Computed values

rigid-ion Morse (force field) predicts that Ti3SnO8 (space group P2) (uniaxial [100] strain of +0.75%) has a volume of 10.8 A^3/atom. r2SCAN predicts that Cs3Rb3Bi2 (space group P3m1) has a volume of 55.2 A^3/atom. MACE-MPA-0 (machine-learned potential) gives Ca2MnBiO6 (space group C2/m) (uniaxial [010] strain of -0.8%) a volume of 13.0 A^3/atom. PBEsol gives GaAl2P3 (space group P3m1) a volume of 20.3 A^3/atom. PBEsol gives YCoGeSi (space group Cmcm) a volume of 16.4 A^3/atom. HSE06 predicts that Y2Ir6B (space group Fm-3m) has a volume of 15.1 A^3/atom. r2SCAN predicts that Sc2InS (space group R-3m) (uniaxial [1-100] strain of -1.5%) has a volume of 20.7 A^3/atom. PBEsol predicts that TaNbPd (space group P4/nmm) (ε_biax = -3% in the (001) plane) has a volume of 16.1 A^3/atom. r2SCAN gives LiIn5S4Se4 (space group P-42m) a volume of 26.9 A^3/atom. MS1 predicts that MoP (space group P-6m2) has a volume of 14.3 A^3/atom. In the lab, MoP (P-6m2) shows a volume of 14.35 Å³/atom (diffraction). PBEsol gives RaSrSTe (space group P2/m) (ordered Pm structure with 67% unlike-atom pairs) a volume of 35.9 A^3/atom. r2SCAN gives ordered BeHg0.5Zn0.5S2 (space group Cm) a volume of 18.4 A^3/atom.